DFT-r2SCAN run on AcK₃Sb₂O₆ (space group P3̄m1, #164) finished: r2SCAN gap without the coupling = 3.44 eV
DFT-r2SCAN run on TiK₂H₂F₈ (space group P2₁/c, #14) finished: r2SCAN gap without the coupling = 5.35 eV
DFT-r2SCAN run on ZrBrCl2 (space group Amm2) finished: r2SCAN gap without the coupling = 0.36 eV
DFT-r2SCAN run on C₁₃H₁₃OP (space group Pc, #7) finished: r2SCAN gap without the coupling = 3.88 eV
DFT-r2SCAN run on Tl₄Sb₂O₅ (space group Cm, #8) finished: r2SCAN gap without the coupling = 2.07 eV
DFT-r2SCAN run on PdZn₂O₄ (space group P4₁22, #91) finished: r2SCAN gap without the coupling = 1.60 eV
DFT-r2SCAN run on SbSCl9 (space group C2/m) finished: r2SCAN gap without the coupling = 2.08 eV
DFT-r2SCAN run on C₁₅H₁₅NO (space group P2₁, #4) finished: r2SCAN gap without the coupling = 4.52 eV
DFT-r2SCAN run on FrAu (space group Pm-3m) finished: r2SCAN gap without the coupling = 1.26 eV
DFT-r2SCAN run on ScVN2 (space group P63/mmc) finished: r2SCAN gap without the coupling = 0.05 eV
DFT-r2SCAN run on AlPbCa₂F₉ (space group P1̄, #2) finished: r2SCAN gap without the coupling = 6.49 eV
DFT-r2SCAN run on In₅AgSe₈ (space group P4̄2m, #111) finished: r2SCAN gap without the coupling = 0.67 eV [experiment: band gap = 1.1 eV (polycrystal, UV-vis absorption edge)]
DFT-r2SCAN run on AgCs₂Cl₇ (space group I4/mmm, #139) finished: r2SCAN gap without the coupling = 1.03 eV
DFT-r2SCAN run on C₇H₅FO₃ (space group P2₁/c, #14) finished: r2SCAN gap without the coupling = 2.99 eV
DFT-r2SCAN run on Cs2KLuAs2 (space group Ibam) finished: r2SCAN gap without the coupling = 1.63 eV
DFT-r2SCAN run on ZnN₆O₁₄ (space group Fdd2, #43) finished: r2SCAN gap without the coupling = 1.71 eV
DFT-r2SCAN run on Ba₂TlKF₈ (space group P2/m, #10) finished: r2SCAN gap without the coupling = 3.35 eV
DFT-r2SCAN run on RbSbO₅H₄ (space group P1̄, #2) finished: r2SCAN gap without the coupling = 4.25 eV
DFT-r2SCAN run on potassium metagermanate (K₂GeO₃) (space group Cmc2₁, #36) finished: r2SCAN gap without the coupling = 3.79 eV
DFT-r2SCAN run on FrTl2Cl3 (space group I4/mmm) finished: r2SCAN gap without the coupling = 3.48 eV
DFT-r2SCAN run on C₂H₁₄F₄O₅SZr (space group P1̄, #2) finished: r2SCAN gap without the coupling = 5.21 eV
DFT-r2SCAN run on AlKSiS₄ (space group I4̄, #82) finished: r2SCAN gap without the coupling = 4.32 eV
DFT-r2SCAN run on Al₂SrBa₂As₄ (space group C2/m, #12) finished: r2SCAN gap without the coupling = 0.53 eV
DFT-r2SCAN run on AuLa₃SiSe₇ (space group P6₃, #173) finished: r2SCAN gap without the coupling = 1.82 eV
DFT-r2SCAN run on KMgInP2 (space group C2/m) finished: r2SCAN gap without the coupling = 1.49 eV
DFT-r2SCAN run on Mg₇H₄P₆O₂₄ (space group P1̄, #2) finished: r2SCAN gap without the coupling = 6.06 eV
DFT-r2SCAN run on Bi₃CeTl₃S₈ (space group R3̄m, #166) finished: r2SCAN gap without the coupling = 0.51 eV
DFT-r2SCAN run on CaTlAsCl₆ (space group P312, #149) finished: r2SCAN gap without the coupling = 3.15 eV
DFT-r2SCAN run on TiS2I2 (space group C2/m) finished: r2SCAN gap without the coupling = 0.92 eV
DFT-r2SCAN run on scandium oxysulfide (Sc₂O₂S) (space group P6₃/mmc, #194) finished: r2SCAN gap without the coupling = 2.36 eV
DFT-r2SCAN run on bismuth magnesium titanate (Bi₂MgTiO₆) (space group R3, #146) finished: r2SCAN gap without the coupling = 3.13 eV
DFT-r2SCAN run on ThBa₃S₇ (space group Imm2, #44) finished: r2SCAN gap without the coupling = 2.12 eV